First-principles data

| Crystal | Space group | System | Method | Remark | Result | expt. |
|---|---|---|---|---|---|---|
| Zn3BeSe4 | #115 | - | HSE06 | - | calculated E_g^dir 2.94 eV | - |
| BaZn3Al2 | #62 | neutral Zn monovacancy (V_Zn), Zn-rich | r²SCAN | - | formation enthalpy 0.55 eV | - |
| Be3Ga2Si6O18 | #5 | - | r²SCAN | - | ΔE_f -2.79 eV per atom | - |
| Ca16Si3Sb2Te7 | #1 | start: r²SCAN | GW (G0W0@r2SCAN) | - | calculated band-gap energy 1.87 eV | - |
| Mg3AlV8O16 | #115 | - | r²SCAN | - | calculated density 4.34 g/cm³; formation energy with respect to competing phases 3 meV per atom; cohesion energy 6.05 eV per atom | - |
| RhPdIn2 | #225 | (1 1 0) facet | r²SCAN | on (110), nearest to Rh | DFT-r2SCAN reaction barrier for H2 dissociation starting from the free molecule and clean surface 0.15 eV | - |
| Sr6Ge2OS | #14 | - | HSEsol | - | net spin moment 0.00 μB/atom | - |
| MnO | #119 | - | r2SCAN+U | - | Gibbs free energy of OH adsorption 0.55 eV | - |
| Ba2Ir9Al9 | #38 | - | r2SCAN+rVV10 | - | net spin moment 0.00 μB/atom | - |
| Zr2Ni3Pd3 | #156 | (0001) facet, slab: large | RPBE | - | H adsorption energy (RPBE) -0.46 eV; ΔE_CO* (RPBE) -0.97 eV; difference in adsorption energy (H minus CO) calculated with the RPBE functional 0.50 eV | - |
| V2Te | Pmmn | - | r²SCAN | - | maximum magnetic moment on an individual atom 2.35 μB; J_s 0.00 T; absolute spin polarisation at the Fermi level 0.00 % | - |
| Na3NbSe4 | Fdd2 | - | the study of doping limits (r2SCAN+rVV10, against HSE06's band edges) | - | n-type doping limit below the conduction band minimum 0.26 eV | - |
| Ti2CN | #141 | dilute Cu impurity | r²SCAN | - | Cu solution energy E_sol 3.01 eV; Cu solution enthalpy at saturation 3.01 eV; Cu solute misfit volume ΔV 10.3 Å^3; ΔH_sol(saturation) − ΔH_sol(elemental reference) 0.00 eV | - |
| CsBiO3 | #148 | - | r²SCAN | - | calculated density 6.39 g/cm³; formation energy with respect to competing phases -28 meV per atom; cohesion energy 3.51 eV per atom | - |
| MnAg3In2 | #6 | - | r²SCAN | - | calculated band-gap energy 0.00 eV | - |
| PbSn9O20 | #10 | (3 0 1) facet, against: water | band alignment (HSE06, as a correction to r2SCAN+rVV10) | - | HER driving force of conduction-band electrons at pH 7 from HSE06 -2.56 eV; depth of the valence band edge below the water oxidation level at pH 7 with the HSE06 hybrid functional 3.80 eV; min(HER margin, OER margin) at pH = 7 from HSE06 -2.56 eV | - |
| BaBi2S4 | C2/c | - | r²SCAN | - | volume 34.5 Å³ per atom | - |
| Pt3Te2 | R-3m | - | r2SCAN+rVV10 | - | bulk elastic modulus 64 GPa | - |
| KTlGa2S4 | #15 | - | r2SCAN+rVV10 | - | calculated band-gap energy 2.75 eV | - |
| Zr20Ge16O | #12 | no spin | r²SCAN | - | calculated density 7.18 g/cm³; cohesion energy 5.73 eV per atom; density of states at the Fermi energy 0.443 per eV per atom | - |
| BaSrAlTaO6 | #129 | (1 1 1) facet | r²SCAN | - | surface energy γ 1.37 J/m^2 | - |
| Na2TeO4 | #60 | - | revTPSS | - | calculated density 4.22 g/cm³ | density = 4.28 g/cm³ (orthorhombic, measured density) |
| Cs3Sc8Zr4O8N8 | #166 | - | r2SCAN+rVV10 | - | volume 14.1 Å³ per atom | - |
| Nb3Ir3Pt2 | #86 | (0 0 1) facet | r²SCAN | - | surface energy γ 2.62 J/m^2 | - |
| Zn3BeTe4 | #31 | - | HSE06 with spin-orbit coupling | - | HSE06 direct–fundamental gap difference including SOC 0.00 eV; decrease in the HSE06 bandgap on including SOC 0.31 eV | - |
| B1 YN | - | - | r2SCAN+rVV10 | - | volume 14.6 Å³ per atom | volume = 14.50 Å³/atom (diffraction) |
| K2Si2H7 | #146 | - | r²SCAN | - | calculated density 1.30 g/cm³; formation energy with respect to competing phases 59 meV per atom; cohesion energy 2.64 eV per atom | - |
| Si15BC16 | #8 | (1 0 0) facet | r²SCAN | may be polar | surface energy γ 2.42 J/m^2 | - |
| Cs6Rb8Si4Te3F24 | #166 | - | r²SCAN | - | ΔE_f -2.98 eV per atom | - |
| β-NaVO3 | - | - | r2SCAN+U | - | ΔE_f -2.33 eV per atom | NaVO3 (monoclinic, C2/c): formation enthalpy = -1191.6 kJ/mol (298 K) |
| CsTa2V4Sb6 | #12 | - | r2SCAN+rVV10 | - | bulk elastic modulus 43 GPa | - |
| Co2WAl | Fm-3m | - | r²SCAN | - | ΔE_f -0.19 eV per atom | - |